crystal  experiment  method  mean atomic volume [Å³ per atom]
fct PtFe  volume 13.70 Å³/atom (diffraction)  PBEsol  13.3